According to HSE06, CdSb-type ZnAs has a calculated least direct gap of 1.37 eV.
According to MS2, hexagonal CsMnBr3 in P6_3/mmc has a lattice constant a of 7.696 Å and a lattice constant c of 6.440 Å. Experimentally, it has a = 7.618 Å (CsNiCl3 type).
According to LDA, cubic Na2WO4 in Fd-3m (remark: of the electrons alone, at long wavelengths) has a refractive index of 1.72 and a birefringence of 0.000. Experiment gives it a refractive index of 1.679 (powder, at 589 nm, grain immersion).
According to r2SCAN+D4, tetragonal RhGa3 in P4_2/mnm has a volume of 17.0 Å³ per atom. When RhGa3 (Cmc21) is measured, the volume is 15.56 Å³/atom (diffraction).
At the HSE06+D3 level, monazite EuPO4 shows a calculated band gap of 3.13 eV.
At the PBE level, kosmochlor (NaCrSi2O6) shows an energy of formation of -2.45 eV per atom.
According to optB88-vdW, tetragonal Th3Si2 in P4/mbm has an energy of formation of -0.63 eV per atom. In experiments on it, the formation enthalpy is -284.9 kJ/mol (tetragonal, 298 K).
According to r2SCAN+rVV10, rhombohedral LuFe2O4 in R-3m has a lattice constant a of 3.411 Å and a lattice constant c of 24.845 Å. Experimentally, it has a = 3.44, c = 25.3 Å (rhombohedral layered, 300 K, hexagonal setting, diffraction).
According to HSE06+D3, cubic ZnTe in F-43m has a calculated band gap of 2.42 eV. As measured, ZnTe (F-43m) has a band gap of 2.39 eV (2 K).
At the r2SCAN level, 7M weberite Ca2Ta2O7 (structure relaxed with r2SCAN+D4) (remark: of the electrons alone, at long wavelengths) shows a refractive index of 2.07 and a birefringence of 0.0117.
According to r2SCAN, wakefieldite (YVO4) (remark: the highest polar mode's) has a TO phonon at Γ of 824 cm⁻¹.
At the r2SCAN level, chalcopyrite LiInTe2 in I-42d shows a volume of 33.4 Å³ per atom.
According to HSE06, chalcopyrite AgAlS2 (with r2SCAN cell and atomic positions) has a calculated band gap of 3.15 eV. Experimentally, it has a band gap of 3.13 eV (chalcopyrite).
According to PBE, c-BP has a lattice constant a of 4.549 Å. Measurements on BP (F-43m) find a = 4.538 Å (zincblende, 298 K).
At the HSEsol level, half-Heusler ZrCoSb shows a calculated band gap of 1.64 eV.
According to PBE0, rock-salt CsF in Fm-3m has an isotropic shear modulus of 10.1 GPa, an isotropic Young's modulus of 26.2 GPa, an isotropic Poisson's ratio of 0.304, an elastic constant C11 of 40.8 GPa, an elastic constant C12 of 13.0 GPa and an elastic constant C13 of 13.0 GPa. As measured, CsF (Fm-3m) has a shear modulus of 9.61 GPa (NaCl structure, polycrystal, 298 K, Voigt-Reuss-Hill average of single-crystal constants, from single-crystal elastic constants), a Young's modulus of 25.41 GPa (NaCl structure, polycrystal, 298 K, Voigt-Reuss-Hill average of single-crystal constants, from single-crystal elastic constants), a Poisson's ratio of 0.318 (Voigt-Reuss-Hill average of Haussühl's measured elastic constants), a C11 of 44.06 GPa (NaCl structure) and a C12 of 13.8 GPa (NaCl structure).
At the r2SCAN+rVV10 level, kagome Fe3Sn2 shows a spin moment of Fe of 2.59 μB. In the lab, it shows an ordered moment of 2.1 μB (single crystal, for Fe, 5 K, saturation magnetization per Fe).
According to vdW-DF-cx, cubic Ca3Al2Si3O12 in Ia-3d has an elastic constant C33 of 309 GPa, an elastic constant C44 of 97.5 GPa and an elastic constant C66 of 97.5 GPa. Experiment gives Ca3Al2Si3O12 (Ia-3d) a C44 of 102.9 GPa (grossular garnet, single crystal, 300 K).
At the PBEsol level, monoclinic CaFeSi2O6 in C2/c shows an elastic constant C33 of 194 GPa, an elastic constant C44 of 56.1 GPa and an elastic constant C66 of 61.4 GPa.
At the G₀W₀@PBE level, defect chalcopyrite ZnGa2Se4 (with r2SCAN cell and atomic positions) shows a calculated band gap of 2.61 eV. In the lab, it shows a band gap of 2.2 eV (defect chalcopyrite, 298 K, approximate).
According to LDA, defect chalcopyrite CdIn2Te4 in I-4 has an energy of formation of -0.31 eV per atom.
At the BLYP level, UB4 in P4/mbm (remark: in its own antiferromagnetic order) shows a net moment of 0.00 μB per atom.
At the revPBE+D3 level, α-Ti3AlC2 shows a longitudinal speed of sound of 9.13 km/s, a transverse speed of sound of 5.72 km/s and a Debye temperature of 816 K. Measurements on Ti3AlC2 (P63/mmc) find a longitudinal speed of sound of 8880 m/s (312 MAX phase), a transverse speed of sound of 5440 m/s (312 MAX phase) and a Debye temperature of 760 K (from elastic constants, elastic measurements).
At the HSEsol level, trigonal Sr5Nb4O15 in P-3c1 shows a static permittivity of 53.9. Experiment gives it a static permittivity of 40 (polycrystal, 93% dense, microwave resonator).